Computed values

PET-OMat-S (machine-learned potential) predicts that NiIrSi₄ (R3̄m) has a Hill-averaged shear modulus G_H of 33.29 GPa, a VRH-averaged elastic modulus E of 93.30 GPa, an elastic stiffness c11 of 196.1 GPa, an elastic stiffness c12 of 132.0 GPa, an elastic stiffness c13 of 137.0 GPa and an elastic stiffness c33 of 213.8 GPa.
PET-OMAD-S (machine-learned potential) predicts that TeMoO₆ (P4mm) has a cell volume per atom of 14.3 Å3/atom.
optB88-vdW gives ReSSe (P6̄m2) a cell volume per atom of 19.7 Å3/atom.
MACE-MPA-0 (machine-learned potential) predicts that Ba2FeTaO6 (P4/mmm) (remark: without LO-TO splitting) has an ω_max(Γ) of 652 cm^-1.
optB88-vdW gives HfTiCN (P4/mmm) a lowest q = 0 optical phonon frequency ν_opt (minus sign if imaginary) of 224.2 cm^-1.
PET-OMAD-S (machine-learned potential) gives HfN (P63/mmc) (-1.2% uniaxial strain along [0001]) a strain energy of 2.391 meV/atom and a stress along the uniaxial loading direction (positive for tension) of -5.697 GPa.
MACE-MPA-0 (machine-learned potential) gives Zn₅Mg₃O₈ (C2) a cell volume per atom of 12.9 Å3/atom.
PBEsol predicts that Ga₂PdPt (P4/mmm) (on the lattice of PtNiGa2) (remark: without LO-TO splitting) has an ω_max(Γ) of 240 cm^-1.
LDA predicts that HfSnS₂Te₂ (Pm) has an E_form of -0.74 eV atom⁻¹.
PBE predicts that Zn₃Mg₂O₅ (R3m) (-0.8% biaxial strain in the (0001) plane) has a cell volume per atom of 12.2 Å3/atom.
RPBE gives Pb2RuZrO6 (I4/m) a magnetization M of 0.20 Bohr magnetons per atom.
r2SCAN predicts that Co3Ni2Si10 (C2/m) (-3% uniaxial strain along [100]) has a length of lattice vector a of 12.12 Å, a b lattice parameter of 3.784 Å, a lattice constant c of 9.213 Å, a density of 5.125 g/cm^3, an average distance from each atom to its closest neighbor of 2.269 Å and a minimum first-shell distance around Co of 2.256 Å.
LDA gives VPtS2Se2 (P3m1) a density of electronic states g(E) within roughly 0.4 eV on either side of the Fermi level of 0.514 states/eV per atom, a spin polarisation near the Fermi level of 43.68 % and a largest local spin magnetic moment μ_spin of 1.038 Bohr magnetons.
PBEsol predicts that FeB-type MnB (Pnma) (at 1.5 GPa) has a cell volume per atom of 8.0 Å3/atom. Experiment gives MnB (Pnma) at ambient pressure a volume of 8.59 Å³/atom (300 K, diffraction).
PBEsol predicts that InAl2PAs2 (I-4m2) has a conduction-band effective mass of 0.11 m_e.
PBEsol predicts that Al₂LaGe₂ (P3̄m1) (+1.5% biaxial strain in the (0001) plane) has a lowest q = 0 optical phonon frequency ν_opt (minus sign if imaginary) of 98.55 cm^-1.
PBEsol gives Ni₂MnSi (Fm3̄m) a density of electronic states g(E) within roughly 0.2 eV on either side of the Fermi level of 0.691 states/eV per atom, an avg. Fermi velocity v_F of 3.853 10⁵ m/s, a spin polarisation near the Fermi level of -29.71 % and a largest local spin magnetic moment μ_spin of 3.111 Bohr magnetons.
MACE-MPA-0 (machine-learned potential) predicts that LaRu2Ge2 (I4/mmm) (-2% biaxial strain in the (110) plane) has a strain energy of 12.27 meV/atom and an average in-plane stress (tensile positive) of -5.292 GPa.
PBEsol gives RbO (P6̄2m) a lowest q = 0 optical phonon frequency ν_opt (minus sign if imaginary) of 63.80 cm^-1, an average high-frequency dielectric constant of 2.845, an orientationally averaged refractive index in the long-wavelength limit of 1.687 and an optical birefringence (extraordinary minus ordinary) of 0.052.
PBE predicts that wurtzite CdO (remark: doubtful) has a Hill-averaged shear modulus G_H of 17.99 GPa, a VRH-averaged elastic modulus E of 50.64 GPa, an elastic stiffness c11 of 121.9 GPa, an elastic stiffness c12 of 86.24 GPa, an elastic stiffness c13 of 76.51 GPa and an elastic stiffness c33 of 103.0 GPa.
PBEsol gives SnGe₃Si₂N₈ (Imm2) (+2% biaxial strain in the (001) plane, other dimensions held) a strain energy of 11.97 meV/atom and an average in-plane stress (tensile positive) of 9.952 GPa.
PBE gives 6H-SiC (P6₃mc) (+1.6% biaxial strain in the (0001) plane) a strain perpendicular to the (0001) plane of -0.311 %.
GW (G₀W₀@PBE) predicts that 1T-SnSe₂ has a theoretical lowest direct bandgap of 1.306 eV. As measured, it has a smallest direct gap of 1.62 eV (CdI2 type (C6), direct transition, optical absorption).
LDA gives BiI (P6₃/mmc) an avg. Fermi velocity v_F of 4.964 10⁵ m/s and a total energy with respect to the C2/m structure of 678.9 meV/atom.